First-principles data

- CsLiHgSe2 (I-4m2): DSH calculated max. energy gap near E$_{F}$ 2.327 eV, calculated HOMO-LUMO gap 2.327 eV
- In4GaAs5 (Cm), neutral In vacancy (site 4 of 4), 30-atom cell: HSE (remark: doubtful: the moment doesn't fit the electron count, so bands are partly filled on this k-mesh) calculated max. energy gap near E$_{F}$ 0.210 eV, calculated HOMO-LUMO gap 0.000 eV, cell spin magnetic moment 0.751 Bohr magnetons, maximum site-projected spin moment 0.286 Bohr magnetons; vs experiment: In0.8Ga0.2As (alloy, zinc blende, F-43m): band gap 0.55 eV (film, 77 K, photoluminescence)
- Zn$_{4}$Hg$_{3}$S$_{7}$ (I-4m2, No. 119), tellurium substitutional on sulfur (site 2 of 4), 1/14 substitution: r²SCAN calculated max. energy gap near E$_{F}$ 0.834 eV, calculated HOMO-LUMO gap 0.834 eV
- Al$_{5}$GaAs$_{5}$Sb (P3m1, No. 156), phosphorus substitutional on antimony, 1/4 substitution: M06-SX calculated max. energy gap near E$_{F}$ 1.435 eV, calculated HOMO-LUMO gap 1.435 eV
- rocksalt PbTe (Fm-3m, No. 225), gold substitutional on lead, 1/16 substitution: LDA calculated max. energy gap near E$_{F}$ 0.378 eV, calculated HOMO-LUMO gap 0.000 eV; vs experiment: undoped PbTe (rock-salt, Fm-3m): band gap 0.3 eV
- Pb$_{8}$S$_{5}$Se$_{3}$ (P1, No. 1), indium substitutional on lead (site 3 of 8), 1/16 substitution: HSE calculated max. energy gap near E$_{F}$ 0.811 eV, calculated HOMO-LUMO gap 0.000 eV
- In2Ga3N5 (I-4m2), neutral Ga interstitial, 50-atom cell: HSE (remark: doubtful) calculated max. energy gap near E$_{F}$ 0.837 eV; vs experiment: In2Ga3N5 (alloy, P63mc): band gap 2.05 eV (film, optical transmission)
- BiK$_{3}$As$_{6}$Se$_{12}$ (P-3, No. 147), neutral selenium antisite on the arsenic site, 44-atom supercell: HSE calculated max. energy gap near E$_{F}$ 1.157 eV, calculated HOMO-LUMO gap 0.000 eV